First-principles data

L12 PtCu3 (at 1.5 GPa) was studied in PET-OMAD-S (machine-learned potential), where its isotropic aggregate VP equals 4.556 km s⁻¹, its vt (polycrystal) equals 2.171 km s⁻¹ and its θD^el equals 315.6 K.
L12 Pd3Sn (Pm-3m) (on the lattice of Pd3Pb) was studied in LDA, where its isotropic aggregate VP equals 4.481 km s⁻¹, its vt (polycrystal) equals 2.247 km s⁻¹ and its θD^el equals 297.9 K.
B2 RuTi (Pm-3m) was studied in PET-MAD-S 1.6 (machine-learned potential), where its isotropic aggregate VP equals 5.977 km s⁻¹, its vt (polycrystal) equals 3.475 km s⁻¹ and its θD^el equals 470.6 K.
rocksalt HfC (at 4 GPa) was studied in PET-OMAD-S (machine-learned potential), where its isotropic aggregate VP equals 5.991 km s⁻¹, its vt (polycrystal) equals 3.578 km s⁻¹ and its θD^el equals 514.4 K. When HfC (Fm-3m) at ambient pressure is measured, the Debye temperature is 549 K (calorimetric, per gram-atom basis, average or preferred value, low-temperature heat capacity).
LiAg2Si (Fm-3m) was studied in PET-OMAD-S (machine-learned potential), where its isotropic aggregate VP equals 4.298 km s⁻¹, its vt (polycrystal) equals 2.130 km s⁻¹ and its θD^el equals 290.8 K.
Pd was studied in LDA, where its isotropic aggregate VP equals 4.919 km s⁻¹, its vt (polycrystal) equals 2.104 km s⁻¹ and its θD^el equals 292.5 K. Measurements on it find a longitudinal speed of sound of 4.68 km/s (polycrystal), a transverse speed of sound of 1900 m/s (fcc) and a Debye temperature of 275 K (from elastic constants, elastic constants extrapolated to 0 K).
Within GFN1-xTB (tight binding), ordered Sn0.375Si0.625 (P-43m) is found to have an isotropic aggregate VP of 5.150 km s⁻¹, a vt (polycrystal) of 2.522 km s⁻¹ and a θD^el of 286.2 K.
Ge (at 1.5 GPa) was studied in PBEsol, where its isotropic aggregate VP equals 5.107 km s⁻¹, its vt (polycrystal) equals 3.034 km s⁻¹ and its θD^el equals 355.2 K. Experiment gives Ge (Fd-3m) at ambient pressure a longitudinal speed of sound of 5400 m/s (low frequency) and a transverse speed of sound of 3.1 km/s (293 K). Experiment gives Ge (diamond, Fd-3m) at ambient pressure a Debye temperature of 374 K (300 K).
ordered Mg0.5Zn0.5O (R3m) (+2.25% uniaxial strain along [11-20]) was studied in PBEsol, where its isotropic aggregate VP equals 6.591 km s⁻¹, its vt (polycrystal) equals 3.135 km s⁻¹ and its θD^el equals 460.2 K.